DFT results

Q: What does r2SCAN+rVV10 give for ordered Cd₀.₈Zn₀.₂S (I-4, no. 82)?
A: The calculated energy gap is 1.67 eV.

Task: estimate the r²SCAN result for the (110) surface of ordered Hf₀.₅Zr₀.₅C (P4/mmm, no. 123) (remark: on (110), with the saddle 0.43 eV below the gas).
Answer: H₂O dissociation barrier starting from the gas-phase molecule at the r2SCAN level 0.00 eV

Q: What does r2SCAN+U give for Ni₅O₈ (C2/m, no. 12)?
A: The total magnetic moment per atom is 0.00 μB per atom.

Task: estimate the r²SCAN result for ScIr7 (Fm-3m).
Answer: heat of formation -0.39 eV per atom

Task: estimate the r²SCAN result for Li2NiSn3O8 (R-3m) (remark: the magnetic order is undecided).
Answer: largest site-resolved magnetic moment 1.65 Bohr magnetons and magnetic polarization J 0.14 T

Task: estimate the r²SCAN result for ScTi₂N₂ (Immm, no. 71).
Answer: density ρ 4.55 g/cm3, decomposition energy (negative if stable) 48 meV atom⁻¹, cohesive energy per atom 6.29 eV per atom and DOS at the Fermi level 0.51 per eV per atom

Task: estimate the r2SCAN+rVV10 result for Al2Te3 (Cc).
Answer: shear modulus 19 GPa and elastic modulus (E) 47 GPa

Q: What does r²SCAN give for UTc₂Ni (I4/mmm, no. 139) (spin polarisation off)?
A: The heat of formation is 0.07 eV per atom.

Q: What does r²SCAN give for the (11-1) surface of HgCd₅O₆ (C2/m, no. 12)?
A: The surface formation energy is 0.85 J/m².

Q: What does HSE give for Ba8AgZn7(CO3)8F16 (P-6)?
A: The calculated energy gap is 2.26 eV.

Task: estimate the r2SCAN+rVV10 result for KAlO₂ (Fd-3m, no. 227).
Answer: splitting between the lowest and next conduction bands at the conduction band minimum 3.38 eV, minimum energy spacing between the highest and second-highest valence bands near the band edge 0.00 eV, lowest hole effective mass in any crystal direction 2.02 m_e, maximum eigenvalue of the hole effective-mass tensor 2.02 m_e, splitting between the spin-up and spin-down valence band maxima 0.00 eV and splitting between the top two valence bands at the VBM 0.78 eV

Q: What does r²SCAN give for HfWN₂ (Pnma, no. 62)?
A: The heat of formation is -1.15 eV per atom.

Task: estimate the r2SCAN+rVV10 result for Rh₅Te₈ (P-3m1, no. 164).
Answer: total magnetic moment per atom 0.00 μB per atom

Task: estimate the r2SCAN+rVV10 result for CoIn₇As₈S₃₂ (I-4, no. 82).
Answer: heat of formation -0.28 eV per atom

Task: estimate the HSE result for CsTbZnSe3 (Cmcm).
Answer: atomic volume 31.1 Å³ per atom
When CsTbZnSe3 (Cmcm) is measured, the volume is 29.93 Å³/atom (153 K, diffraction).

Task: estimate the DD-RSH-CAM, as a correction to r2SCAN+rVV10 result for the (001) surface of Er(OH)Se (P2₁/m, no. 11) (remark: about 0.7 eV more on a face of like energy; 4f levels left out).
Answer: DD-RSH-CAM ionization potential 5.18 eV and E_vac − E_CBM (DD-RSH-CAM) 1.55 eV